Simulation summary

cubic PdPtSc2 (space group #225) / LDA / DOS near E_F (about ±0.2 eV) 0.685 states/eV per atom / ⟨v_F⟩ 5.594 10⁵ m/s
h-yttrium indium oxide, P substitutional on O (P_O) (site 3 of 4), 1/18 substitution / SevenNet-0 (machine-learned potential) / ΔE_sub 6.0 eV
tellurium trioxide (TeO3), atomically thin sheet / PBEsol / VBM depth below vacuum 9.2 eV
trigonal Mg2SeI2 (space group #164), atomically thin sheet, number of layers: 1 / optB86b-vdW / VBM depth below vacuum 6.3 eV
rhombohedral Nb2Ta3Hf2C7 (space group #166), Si substitutional on C (Si_C) (next to 3 Nb and 3 Ta), 14.3% Si doping / PBEsol / DOS near E_F (about ±0.4 eV) 0.409 states/eV per atom
(010)-oriented orthorhombic AgAu4Pt surface (space group #36), 7.4-Å-thick slab / r²SCAN / mean nearest-neighbor separation 2.805 Å / shortest nearest-neighbor distance 2.765 Å
La2PAs (space group P4/mmm) / vdW-DF2 / DOS near E_F (about ±0.4 eV) 0.152 states/eV per atom
Zn5CdBe2S4Te4 (space group Cm) / HSE06 / density ρ 4.868 g/cm^3 / mean nearest-neighbor separation 2.323 Å / unit-cell parameter a 13.92 Å / b-axis length 8.100 Å / c-axis lattice parameter 8.073 Å / β (conventional cell) 124.8 deg
Sr2Pd3AsP2 (space group Immm), neutral As interstitial, 32-atom cell, from the pure elements / r²SCAN / formation energy E_f 2.0 eV
trigonal AlCuPt (space group #164) / r²SCAN / heat of formation -0.7 eV per atom
La2NiTiO6 (space group P21/c) / MACE-MPA-0+D3(BJ) (machine-learned potential) / lowest zone-centre optic mode frequency (negative when imaginary) 79.55 cm^-1
titanite-type AlCaSiO4F / PBEsol / cell volume per atom 11 Å³ per atom; vs expt.: volume = 10.75 Å³/atom (diffraction)
orthorhombic niobium pentoxide (Nb2O5) (space group #59) / SOGGA (remark: doubtful: it includes the strain energy of another functional's geometry) / heat of formation -2.7 eV per atom; vs expt.: Nb2O5 (phase not stated): formation enthalpy = -462.96 kcal/mol (298 K)
monoclinic ordered Cd0.5Hg1.5GeTe4 (space group #5) / PET-MAD-S 1.6 (machine-learned potential) / cell volume per atom 35 Å³ per atom
post-perovskite magnesium metagermanate (space group #63), Nb substitutional on Ge (Nb_Ge), 1/6 substitution / r²SCAN / unit-cell parameter a 2.863 Å / b-axis length 9.371 Å / c-axis lattice parameter 7.040 Å / avg. dopant–NN distance (6 neighbors) 2.036 Å / relative change in volume per atom 3.735 %
Al4PAs2Sb (space group I-42m) / LDA / average electron effective mass 0.22 m₀
triclinic silver antimony sulfide (AgSbS2) (space group #2), Mn substitutional on Ag (Mn_Ag) (2-fold site), 1/8 substitution / r²SCAN / theoretical maximum bandgap in the neighbourhood of the Fermi energy 0.791 eV / theoretical ε(lowest unoccupied) − ε(highest occupied) 0.791 eV; vs expt.: undoped AgSbS2 (phase not stated): band gap = 1.72 eV
HfZrPtTe6 (space group P3m1), neutral Te vacancy (site 3 of 6), 36-atom cell, from the pure elements / optB86b-vdW (remark: doubtful: it includes the strain energy of another functional's geometry) / formation energy E_f 3.4 eV
Ti8Al3 (space group C2/m), neutral Ti vacancy (site 1 of 4), 33-atom cell, Al-rich / MACE-MPA-0 (machine-learned potential) / formation energy E_f 1.7 eV
(100)-oriented monoclinic ordered PbS0.25Te0.75 surface (space group #12), 21.8-Å-thick slab / r²SCAN / theoretical minimum direct band gap 1.109 eV
monoclinic NiPdRu2Ge4 (space group #6) / HSE06 / DOS near E_F (about ±0.4 eV) 0.211 states/eV per atom
(100)-oriented orthorhombic BiIrS surface (space group #29), 12.3-Å-thick slab / r2SCAN+rVV10+SOC (remark: doubtful: it includes the strain energy of another functional's geometry) / γ_surf 1.2 J/m²
(010)-oriented monoclinic Si3Ge2Sn surface (space group #8), d_slab = 6.0 Å, hydrogen termination / vdW-DF2 / theoretical minimum direct band gap 1.527 eV
rhombohedral AuPd3Mg4 (space group #166), neutral vacant Mg site (Va_Mg) (14-fold site), supercell size: 32 atoms, reference: pure elements / HSE06 (remark: doubtful: it includes the strain energy of another functional's geometry) / formation energy E_f 2.4 eV